Calculated properties

formula & symmetry & system & expt. & theory & remark & cell volume per atom [Å³ per atom] \\
\hline
NaAcPb2S4 & Cmme & - & - & PET-OMat-S+D3(BJ) (machine-learned potential) & - & 25.9 \\
triclinic C23H25NO4 & P-1 & at 2 GPa & C23H25NO4 (P-1) at ambient pressure: volume 9.66 Å³/atom (173 K, diffraction) & HSE06+D3(BJ) & doubtful: the cell isn't fully relaxed & 8.2 \\
tetragonal Ge1 Ti1 W1 & P4/nmm & - & - & DFT (r2SCAN) & - & 16.2 \\
tetragonal Au6 Ba2 Ge1 Si1 & P4mm & - & - & DFT-PBEsol & - & 22.4 \\
rhombohedral Fe1 Nb2 V3 & R-3m & (0001) in-plane biaxial strain of +1.6% & - & DFT (r2SCAN) & - & 14.7 \\
rhombohedral In5 N2 P2 Sb1 & R3m & - & - & DFT (r2SCAN) & - & 23.0 \\
tetragonal Co1 Mn2 Si1 & I4/mmm & - & - & DFT-PBEsol & doubtful & 10.8 \\
orthorhombic Cu3 Mo1 & Pmmn & - & - & MACE-MPA-0 (machine-learned potential) & - & 13.0 \\
MgCdZn2S4 & I-42m & +1.5% biaxial strain in the (001) plane & - & DFT (r2SCAN) & - & 21.9 \\
monoclinic S1 Se3 Zr5 & Cm & - & - & optPBE-vdW & - & 22.0 \\
trigonal S1 Ta1 Te3 Zr1 & P3m1 & (0001) in-plane biaxial strain of +3% & - & HSE06+D3(BJ) & - & 25.2 \\
monoclinic Ag1 Al5 Ba1 Ni1 & C2/m & +0.75% [010] uniaxial strain & - & DFT-PBEsol & - & 19.2 \\
SiSn & P3m1 & - & - & hybrid DFT (HSE06) & - & 27.1 \\
alpha-NbO2 & I41/a & - & volume 11.59 Å³/atom (diffraction) & hybrid DFT (HSE06) & - & 11.6 \\
Hf4Al3 & P6/mmm & +4.5% biaxial strain in the (0001) plane & - & DFT (r2SCAN) & - & 20.2 \\
trigonal Mo1 N4 Ru2 V1 & P3m1 & - & - & DFT-PBEsol & - & 9.4 \\